DFT results

| Crystal | Symmetry | System | Theory | Result | measured |
|---|---|---|---|---|---|
| sulvanite copper niobium sulfide | P-43m | - | r²SCAN | density 4.14 g/cm³; energy above competing phases -70 meV/atom; cohesive energy 4.46 eV/atom | - |
| SrMg2Ag | Cmcm | wavelength: 300, thickness: 10 | PBE, from the optical spectrum | plasma energy of the free electrons 4.42 eV | - |
| beta-vanadia | - | - | r²SCAN | static permittivity 28.7 | V2O5 (Pmmn): static permittivity = 13.8 |
| IrNbO2Cl4 | C2/m | - | HSE06 | calculated least direct gap 1.95 eV | - |
| LiLuTl2 | Fm-3m | - | r²SCAN | volume 23.3 Å³ per atom | - |
| Ra2LaTaO6 | C2/m | temperature: 300 | Boltzmann equation in r2SCAN | mean lattice thermal conductivity in r2SCAN at 300 K 1.13 W/(m K); lattice thermal conductivity in its worst direction at 300 K by the Boltzmann equation in r2SCAN 1.11 W/(m K); ratio of the best direction's lattice thermal conductivity to the worst's at 300 K by the Boltzmann equation in r2SCAN 1.04; mean width of the phonons, as a share of their frequency, at 300 K by the Boltzmann equation in r2SCAN 7.5 %; share of the lattice thermal conductivity that is tunnelling between modes at 300 K by the Boltzmann equation in r2SCAN 34 % | - |
| Na4LiAlS4 | I222 | - | HSE06 | calculated least direct gap 4.20 eV; density 2.02 g/cm³; energy above competing phases 5 meV/atom | - |
| La2(N2)(CN2) | R-3m | - | r2SCAN+rVV10 with independent particles and HSE06's gap, at 589 nm | birefringence at 589 nm, if that lies below the direct gap 0.011; refractive index at 589 nm, if that lies below the direct gap 2.61 | - |
| LiLaGe2 | Pnma | - | r²SCAN | volume 21.7 Å³ per atom | volume = 21.35 Å³/atom (200 K, diffraction) |
| KNaTa2S4 | P-3m1 | - | r²SCAN | density 6.11 g/cm³; energy above competing phases 26 meV/atom; cohesive energy 5.06 eV/atom | - |
| Nd2ThN3 | Immm | - | r2SCAN+rVV10 | density 9.13 g/cm³; energy above competing phases -4 meV/atom; states at Fermi level 0.21 per eV per atom | - |
| LiPt2Zn | Fm-3m | - | r²SCAN | volume 13.3 Å³ per atom | - |
| La2(CN2)NCl | Cmmm | - | r²SCAN | density 4.77 g/cm³; energy above competing phases -96 meV/atom; cohesive energy 6.05 eV/atom | - |
| Sc(ClO2)3 | R32 | - | r²SCAN | density 1.86 g/cm³; energy above competing phases 327 meV/atom; cohesive energy 3.19 eV/atom | - |
| Na2TiO3 | P21/c | gap: G0W0 | the Bethe-Salpeter equation (on r2SCAN's bands, from G0W0's gap) | calculated photon energy of the first bright exciton (counted from G0W0's gap) 4.46 eV | - |
| BaCd2P2 | P-3m1 | - | r2SCAN+rVV10 | net moment 0.00 μB per atom | - |